Calculated properties

GGA-PBE predicts that an ultrathin sheet of antimony tritelluride (Sb2Te3) has a CBM effective mass of 0.11 m_0. SevenNet-0 (machine-learned potential) gives Mo2TaTi (Imm2) (biaxially strained by +2% in the (100) plane) a ΔE vs. the undeformed cell of 7.174 meV per atom and a mean in-plane stress σ∥ (positive = tensile) of 3.472 GPa. GW (G0W0 from PBE) predicts that K2NiF4-type distrontium stannate (I4/mmm) has a computed energy gap of 4.59 eV. In experiments on Sr2SnO4 (Cmce), the optical gap is 4.6 eV (roughly, at an unstated temperature, by optical absorption). r2SCAN+rVV10 gives In3TiO6 (R3) a net spin moment of 0.07 μ_B/atom. PBE+D3(BJ) gives GaBNAs (P-6m2) a mean atomic volume of 17.1 A^3/atom. LDA predicts that Mo4S3 (R-3m) has a mean atomic volume of 15.1 A^3/atom. GGA-PBE predicts that rocksalt lanthanum monoantimonide (Fm-3m) (remark: without LO-TO splitting) has a highest-frequency Γ mode without LO–TO splitting of 123 cm⁻¹. GGA-PBE gives KScZr2O6 (Pmm2) a mean atomic volume of 14.9 A^3/atom.